formula; space group; system; method; remark; result; experiment
La3ThPO5; P3m1; -; r2SCAN; -; ΔHf -3.41 eV/atom; -
Cu2O:Na (N_Na = 10^17.5 cm⁻³, T_growth = 890 °C, anion share = 1); -; -; our DFT code (r2SCAN); -; "acceptor energy level 0.145 eV; log10 of the compensating charge concentration in cm⁻³ 16.17"; -
Si: silicon with 3 B and 1 Ga added, and 3 Si removed, in charge state −1, structure 927dc1; -; -; our DFT code (PBEsol); -; energy referenced to the starting point 0.01 eV; -
In(TeO3)Cl; P21/c; -; HSE06+D3; -; mean atomic volume 16.1 Å³/atom; volume = 16.45 Å³/atom (293 K, diffraction)
Cu9Cs2Se6; P2/m, no. 10; -; r2SCAN; -; ΔHf -0.45 eV/atom; -
Cu8ScBa; R-3m, no. 166; non-spin-polarized; r2SCAN; -; mean atomic volume 17.6 Å³/atom; -
NaKSiH6; F-43m, no. 216; -; r2SCAN; -; mean atomic volume 11.5 Å³/atom; -
Sc2ThCaSi2; P4/nmm, no. 129; -; r2SCAN; -; "weighted surface energy γ̄ (Wulff shape) 0.89 J m⁻²; Wulff area fraction of the main facet family 46 %; flatness of the Wulff polyhedron 1.99; elongation of the crystal's equilibrium form 1; equilibrium crystal shape (ECS) sphericity Ψ 0.85; energy of formation of a 5 nm nanocrystal -0.425 eV/atom"; -
LuCs3As2; Ibam, no. 72; -; HSE06; -; calculated smallest direct band-gap energy Eg,dir 1.29 eV; -
InP:Be (N_Be = 10^16.5 cm⁻³, T_growth = 1000 °C, anion share = 0.88); -; -; our DFT code (r2SCAN); -; "log₁₀ of the free-hole density nh in cm⁻³ 16.48; acceptor energy level 0.0331 eV; log10 of the compensating charge concentration in cm⁻³ 14.79; supersaturation (μ − μ_sat) -0.466 eV"; -
H–Si–S–Si–OCH3 dimer configuration; -; -; VASP (PBE, initial state); -; "shift of the oxygen 1s core level -0.14 eV; Si 2p binding energy shift of the left atom 0.01 eV"; -
rock salt CaS; Fm-3m, no. 225; -; HSE06; -; calculated smallest direct band-gap energy Eg,dir 4.32 eV; smallest direct gap = 5.34 eV (NaCl structure, 2 K, at X)
PH3 adsorbed at the Zn site of MgO(001); -; -; PBE-D3; -; "distance from the adsorption site 2.74 Å; VL shift -0.41 eV"; -
W2VB4; Immm, no. 71; -; r2SCAN; -; magnetic moment per atom 0.00 μB per atom; -
SnSe, doped with 10^17.5 cm⁻³ Na, grown at 450 °C with anion share 1; -; -; VASP (PBEsol with hybrid band edges); -; "log₁₀ of the free-hole density nh in cm⁻³ 18.81; acceptor energy level 0.00163 eV; log10 of the compensating charge concentration in cm⁻³ 13.37; log10 dopant solubility [cm^-3] 19.93; supersaturation (μ − μ_sat) -0.518 eV"; -
Heusler SnTiCo2; -; pair: Sn Ti; PET-OMATPES, in a cluster expansion on structures that the potential relaxed and DFT didn't; -; "antisite fraction at 1000 K from an MLIP-based cluster expansion 0.0 %; E_ord (MLIP-CE) 171 meV atom⁻¹"; -
Co2FeSi6; Immm, no. 71; -; r2SCAN; the magnetic order is undecided; magnetic moment per atom 0.00 μB per atom; -
Zn2BeTe3; Imm2; (100) surface; HSE06, with the vacuum from r2SCAN; -; "IP_HSE06 5.60 eV; EA (HSE06) 2.83 eV"; -
CdK2P2O7; P-421m, no. 113; -; r2SCAN+U, scaled to measurement; -; Mn²⁺ emission energy (r2SCAN+U) 2.13 eV; -
HF with O=C(O)C(Cl)(Cl)Cl at 250 °C and 6000 Pa; -; -; B3LYP-D3(BJ) saddle energies with OrbMol vibrations in Eyring rates; the pressure is the additive's, beside 1,000 Pa of HF; "nitride etch rate via the additive pathway normalized to the total nitride etch rate 0.92; log10 nitride ER (nm/min) -1.82; base-10 logarithm of the selectivity for nitride 3.87"; -
PtBa3O; P3m1, no. 156; -; r2SCAN+rVV10; -; ΔHf -1.41 eV/atom; -
GaN grown in a hydrogen ambient (10^0 bar, 900 °C, anion share 1) with Mg at a doping level of 10^17.8 cm⁻³ and given a post-growth anneal at 900 °C; -; -; our DFT code (r2SCAN); hydrogen from H2 or its compound with the anion, whichever gives it the lower chemical potential; "Fermi energy at 300 K 0.180 eV; acceptor energy level 0.218 eV"; -
SbPO4; P21/m; -; BEEF-vdW; -; ΔHf -1.87 eV/atom; -
behierite (TaBO4); -; -; r2SCAN; -; "ρ 8.00 g/cc; signed distance to the hull of all other phases (positive above) -68 meV atom⁻¹; crystal binding energy relative to isolated atoms 7.18 eV/atom"; density = 7.86 g/cm³ (behierite)
LaAgPb; P63mc; -; PBEsol; -; "ρ 9.50 g/cc; DOS at the Fermi level 0.11 per eV per atom"; -
Al2MgO4 spinel; Fd-3m, no. 227; ion: Mg, by: vacancy, directions: 3; PBEsol (on a learned potential's structures, which DFT didn't relax again where its forces were small, with any size correction from that potential's own relaxations); -; 3D percolation barrier for vacancy-mediated Mg migration 0.35 eV; -
Ti5Zr2N8; C2/m, no. 12; -; r2SCAN; -; ΔHf -1.81 eV/atom; -
marcasite FeTe2; Pnnm, no. 58; -; HSE06; -; calculated band gap 1.08 eV; band gap = 0.35 eV (electrical transport)
IrLu3; Pnma, no. 62; -; r2SCAN; -; mean atomic volume 24.5 Å³/atom; -
CsNb2Se4; Pmm2; (001) surface; r2SCAN; -; surface energy γ 0.56 J m⁻²; -
Sc2CO; R-3m; -; HSE06+D3; -; ΔHf -2.15 eV/atom; -
Ga2Ni4Sc; P42/mnm, no. 136; -; PBE; -; "ρ 7.28 g/cc; signed distance to the hull of all other phases (positive above) 56 meV atom⁻¹; crystal binding energy relative to isolated atoms 4.48 eV/atom; DOS at the Fermi level 0.66 per eV per atom"; -